| Formula | Symmetry | Case | Method | Remark | Result | observed |
|---|---|---|---|---|---|---|
| Ta2O5 | I41/amd | - | GGA-PBEsol | - | calculated least direct gap 2.81 eV | Ta2O5 (Amm2): band gap = 4.0 eV (powder, diffuse reflectance) |
| In2TeO6 | P42/mnm | - | DD-RSH-CAM | - | calculated band gap by DD-RSH-CAM 3.91 eV | - |
| Be2SiO4 | P21/c | - | r²SCAN | - | density 2.95 g/cm³; energy above competing phases 45 meV/atom; cohesive energy 6.34 eV/atom | Be2SiO4 (phenacite, R-3): density = 2.96 g/cm³ (298 K, X-ray diffraction) |
| Nb2WTc | Fm-3m | (311) surface | r2SCAN+rVV10 | - | surface energy 3.70 J/m² | - |
| CsNbO3 | I4/mmm | (110) surface, another cut | r2SCAN+rVV10 | perhaps lowered by a distortion | surface energy 0.86 J/m² | - |
| Ag5Ga5Te6S4 | I-42d | - | r2SCAN+rVV10 | - | net magnetic moment 0.00 μB per atom | - |
| CaLu2Se4 | R-3m | - | HSE06+D3 | - | net magnetic moment 0.00 μB per atom | - |
| TlAl4As3S2 | I41md | - | r2SCAN+rVV10 | - | net magnetic moment 0.00 μB per atom | - |
| crystal of GaAs grown at anion share 0.35 and a temperature of 850 °C, with zinc doping of 10^16.3 per cm³ | - | - | HSE (33% exact exchange) defect energies in mass action | an upper limit | log10 of the compensating charge per cm³ 12 | - |
| RhOF | Pmn21 | - | HSE | - | calculated band gap 2.13 eV | - |
| LaCuGa | Pnma | (101) surface plane | PET-MAD | - | adsorption energy of whole N2 by a learned potential, which relaxed the structures -0.60 eV | - |
| LaIn2 | Imma | - | r²SCAN | - | volume 28.4 Å³ per atom | - |
| Dy3RuPt2Sn3 | P-62m | - | r²SCAN | - | formation energy -1.04 eV per atom | - |
| UAu4Cd2 | I4/mmm | - | r²SCAN | - | formation energy -0.37 eV per atom | - |
| GaP(110) surface with an overlayer of platinum | - | - | GGA-PBEsol | - | work of separation 5.28 J/m²; pinning slope S 0.083 | - |
| Ti6Ga2C5 | P-3m1 | - | r²SCAN | - | density 5.19 g/cm³; energy above competing phases 17 meV/atom; cohesive energy 6.39 eV/atom; states at Fermi level 0.28 per eV per atom | - |